{"compound": "Cu2CaGe", "space_group": "P63/mmc", "method": "r2SCAN", "volume per atom [A^3/atom]": 18.4}
{"compound": "Rb6Au2BrCl3", "space_group": "C2/m", "method": "r2SCAN+rVV10", "volume per atom [A^3/atom]": 37.5}
{"compound": "SnGeOF2", "space_group": "C2/m", "method": "r2SCAN+rVV10", "volume per atom [A^3/atom]": 17.0}
{"compound": "GaPtNiSc", "space_group": "P-6m2", "method": "r2SCAN", "volume per atom [A^3/atom]": 15.7}
{"compound": "Pb4Sb6S13", "space_group": "C2/m", "method": "r2SCAN+rVV10", "volume per atom [A^3/atom]": 24.7, "expt.": "Pb4Sb6S13 (P1): volume = 25.01 Å³/atom (diffraction)"}
{"compound": "SnNa2Se3", "space_group": "C2/m", "method": "r2SCAN+rVV10", "volume per atom [A^3/atom]": 24.1}
{"compound": "Fe2Cr3O12", "space_group": "Pbcn", "method": "r2SCAN+U", "volume per atom [A^3/atom]": 14.7}
{"compound": "BaSbO2F", "space_group": "Cmcm", "method": "r2SCAN", "volume per atom [A^3/atom]": 18.6}
{"compound": "Rb3KCu2P2", "space_group": "Pm", "method": "r2SCAN+rVV10", "volume per atom [A^3/atom]": 27.7}
{"compound": "C8H12Cl2N6O4", "space_group": "C2/c", "method": "r2SCAN+rVV10", "volume per atom [A^3/atom]": 9.0}
{"compound": "In5PtY", "space_group": "P4/mmm", "method": "r2SCAN", "volume per atom [A^3/atom]": 23.3}
{"compound": "Al2ZnTi", "space_group": "P4/mmm", "method": "r2SCAN", "volume per atom [A^3/atom]": 15.0}
{"compound": "PdBa2Ge2", "space_group": "C2/m", "method": "r2SCAN", "volume per atom [A^3/atom]": 29.1}
{"compound": "Y2Rh2Ga", "space_group": "C2/c", "method": "r2SCAN", "volume per atom [A^3/atom]": 20.0}
{"compound": "Zn3Pt2RhY3", "space_group": "P-62m", "method": "r2SCAN", "volume per atom [A^3/atom]": 19.3}
{"compound": "monoclinic ZrLi2F6", "space_group": "P21/c", "method": "r2SCAN", "volume per atom [A^3/atom]": 10.6, "expt.": "volume = 10.71 Å³/atom (293 K, diffraction)"}